With DFT-r2SCAN, we obtain for Cs5H3F2 (space group C2/m) (+2.4% biaxial strain in the (001) plane) a unit cell dimension a of 14.87 Å, a b lattice parameter of 4.485 Å, a c lattice constant of 10.62 Å, a density of 3.811 g/cc, an avg. NN distance r$_{NN}$ of 3.063 Å and a shortest Cs–neighbor distance in the first coordination shell of 3.024 Å.

Experimentally, HfPtSi (Pnma) has a = 6.55, b = 3.881, c = 7.505 Å (quoted from experiment, on the paper's own axes). With DFT-r2SCAN, we obtain for orthorhombic HfPtSi (space group Pnma) a unit cell dimension a of 6.559 Å, a b lattice parameter of 3.884 Å, a c lattice constant of 7.518 Å, a density of 13.93 g/cc and an avg. NN distance r$_{NN}$ of 2.553 Å.